DFT results

With DFT-r2SCAN, we obtain for the (01-19) surface plane of NNa2Sr2 (space group P-3m1) (remark: perhaps lowered by a distortion) a surface energy per unit area of 0.34 J/m².

Calculations on B4WY (space group Pbam) with DFT-r2SCAN yield a modulus of elasticity in shear of 206 GPa and an E of 475 GPa.

With DFT-HSE06, we obtain for Bi2CoMnO6 (space group C2/c) a MFP below which phonons contribute 50% of κ_lat at room temperature (HSE06, BTE) of 16.5 nm and a proportion of heat-carrying phonon scattering due to 4-phonon interactions at room temperature (Peierls-Boltzmann equation, HSE06 hybrid functional) of 9.9 %.

With r2SCAN0, of the electrons alone, at long wavelengths, we obtain for Ba2F6Mg (space group P-3m1) an optical birefringence of 0.004 and an index of refraction (n) of 1.530.

Calculations on B2Ga (space group P6/mmm) with r2SCAN, from the Fermi surface yield an average unscreened plasma frequency of 11.15 eV.

With DFT-r2SCAN, we obtain for Al7MgNi6Si2Tb2 (space group Cmmm) a r2SCAN square-wire resistivity ρ (w = 8 nm, T = 300 K) of 13.8 μΩ cm.

Calculations on CdCu2S4Si (space group I-42m) (temperature: 600, bands: hse06, carriers: holes, doping: 21) with perturbation theory (r2SCAN) yield an optical dielectric constant (AMSET input) of 6.8.

Calculations on BBr3Mo8S16 (space group P-3) with r2SCAN+rVV10 yield a density of 4.56 g/cc, an E_hull (compound itself excluded from the hull) of 4 meV atom⁻¹ and a cohesion energy of 4.78 eV atom⁻¹.

With r2SCAN+rVV10, we obtain for As2TeO8 (space group P41) a magnetic moment of 0.00 μB/atom.

Experiment gives TiO2 (P42/mnm) a volume of 10.41 Å³/atom (diffraction). Calculations on titanium(IV) oxide (space group C2/m) with DFT-r2SCAN yield a volume per atom of 13.0 Å³ per atom.

Calculations on holmium nickel oxide (space group P21/c) with r2SCAN+U (remark: 4f moments left out) yield a magnetic moment of 0.20 μB/atom.

Calculations on (PH4)Cl·3HF (space group P1) with r2SCAN+rVV10 yield a volume per atom of 10.8 Å³ per atom.

Calculations on ordered Ni3Ge0.5Si0.5 (space group Fm-3m) with the RPA on formation and cohesion (on r2SCAN's orbitals) yield an energy of formation from the elements within the RPA of -0.29 eV atom⁻¹ and an atomisation energy per atom within the random phase approximation (RPA) of 4.53 eV atom⁻¹.

Calculations on CdCu2GeSTe3 (space group Cm) with r2SCAN+rVV10 yield a bulk modulus of 59 GPa.

Calculations on C3N2Zr5 (space group I4/mmm) (spin-orbit: if heavy) with phonons alone in r2SCAN, at 300 K yield a r2SCAN electron-phonon resistivity at room temperature, SOC-corrected where applicable of 17.06 μΩ cm and a r2SCAN electron mean free path at room temperature, including any spin-orbit correction of 8.8 nm.

Calculations on Al3Cu13 (space group Amm2) with r2SCAN, from the optical spectrum yield a Drude plasma frequency of 7.14 eV.